Computed values

compound, symmetry, system, functional, remark, average volume per atom [Å³ per atom], experimental value
rock-salt BaTe, Fm-3m, -, PBE, -, 44.0, volume 42.62 Å³/atom (diffraction)
monoclinic intermetallic Mg10Al3Tl, Cm, -, r2SCAN, -, 21.5, -
cubic InP, F-43m, biaxially strained by +2% in the (001) plane, Vashishta (force field), -, 25.7, unstrained InP (F-43m): volume 25.41 Å³/atom (diffraction)
Na2MoO4, Fd-3m, -, PET-MAD-S 1.6 (machine-learned potential), -, 13.3, "volume 13.50 Å³/atom (298 K, diffraction)"
W2MoReS8, Pmm2, +1.5% uniaxial strain along [100], GFN1-xTB (tight binding), doubtful: it relaxed to a cell whose proportions differ from the given one's by over 8%, 17.4, -
rhombohedral Ga3InO6 (gallium indium oxide), R3, -, r2SCAN, -, 10.3, -
tetragonal GaScBa2O4F2, I4/mmm, -, LDA, -, 13.1, -
rhombohedral Zn2RbBO3F2, R32, -, SevenNet-0 (machine-learned potential), doubtful: it relaxed to a cell whose proportions differ from the given one's by over 8%, 18.1, -
hexagonal intermetallic HfMn6Sn6, P6/mmm, biaxially strained by +1.5% in the (0001) plane, PET-OMat-S (machine-learned potential), -, 18.0, -
trigonal MoSeTe, P3m1, biaxially strained by +1.5% in the (0001) plane, PET-OMat-S+D3(BJ) (machine-learned potential), -, 22.4, -
monoclinic Co3PtSi8 (cobalt platinum silicide), C2/m, -, PBEsol, -, 13.2, -
orthorhombic Cu2CoSnS4 (copper cobalt tin sulfide), Fmm2, -, PBEsol, -, 18.6, Cu2CoSnS4 (I-42m): volume 19.63 Å³/atom (diffraction)
α-quartz SiO2, P3221, biaxially strained by +0.5% in the (0001) plane, non-SCC DFTB (tight binding), -, 12.4, unstrained SiO2 (P3121): volume 12.56 Å³/atom (diffraction)
cubic NbV3C4 (niobium vanadium carbide), Pm-3m, -, PBE, -, 9.7, -
cubic Ca2OsH6 (calcium osmium hydride), Fm-3m, biaxially strained by -1% in the (110) plane, r2SCAN, -, 10.3, -
orthorhombic Pb3HfTi2O9 (lead hafnium titanium oxide), Cmmm, at 12 gigapascals, r2SCAN, -, 12.1, -